Calculated properties

[r²SCAN] LiZnH2 (space group #123): formation energy per atom = -0.02 eV atom⁻¹
[PBE] CoPt (space group #221): formation energy per atom = 0.09 eV atom⁻¹ [lab value: CoPt (P4/mmm): formation enthalpy -25 kJ/mol (thermochemical compilation)]
[PBE] CuInBr4 (space group #166) (remark: doubtful: it includes the strain energy of another functional's geometry): formation energy per atom = -0.48 eV atom⁻¹
[PET-OMat-S (machine-learned potential)] Ti3WNi2Al6 (space group #10): formation energy per atom = -0.39 eV atom⁻¹
[LDA] ScInCS (space group #156): formation energy per atom = -0.35 eV atom⁻¹
[PBE] Si5C3 (space group #215): formation energy per atom = 0.16 eV atom⁻¹
[PET-OMat-S (machine-learned potential)] NbW (space group #166): formation energy per atom = -0.02 eV atom⁻¹
[LDA] FeNbS4 (space group Pm) (remark: doubtful: it includes the strain energy of another functional's geometry): formation energy per atom = -0.89 eV atom⁻¹
[rev-vdW-DF2] ordered Sn0.75Si0.75Ge0.5C (space group #156): formation energy per atom = 0.32 eV atom⁻¹
[LDA] GST225 (space group #8): formation energy per atom = -0.05 eV atom⁻¹ [lab value: Ge2Sb2Te5 (layered tetradymite-like, P-3m1): formation enthalpy -96.16 kJ/mol, or -0.1107 eV/atom (298 K, silver-saturated, extrapolated from 455-505 K, EMF of galvanic cells)]
[PET-OMat-S (machine-learned potential)] AgNiSb2 (space group P-3m1): formation energy per atom = -0.12 eV atom⁻¹
[revPBE] ordered In0.5Ga0.5P0.5As0.5 (space group #160): formation energy per atom = -0.31 eV atom⁻¹